Simulation summary

PBE gives hexagonal Cs2KPdAu in P6_3/mmc, #194 a mass per unit volume of 4.72 g/cm^3, a ΔE vs. competing phases of 67 meV atom⁻¹ and a cohesive energy per atom of 1.87 eV per atom.

Experiment gives CeGa2 (P6/mmm) a formation enthalpy of -213.3 kJ/mol, or -0.7369 eV/atom (high-temperature direct synthesis calorimetry). PBE gives CeGa2 in Fd-3m a formation energy per atom of -0.53 eV per atom.

Experiment gives LiVO2 (Fd-3m) a density of 4.23 g/cm³ (high-pressure form, cubic, single crystal). r²SCAN gives lithiated spinel LiVO2 a mass per unit volume of 4.29 g/cm^3 and a cohesive energy per atom of 5.53 eV per atom.

Measurements on CaMg2Sb2 (P-3m1) find a density of 3.95 g/cm³ (Al2CaSi2 type, direct density measurement). PBE predicts that trigonal CaMg2Sb2 in P-3m1, #164 has a mass per unit volume of 3.83 g/cm^3 and a cohesive energy per atom of 2.78 eV per atom.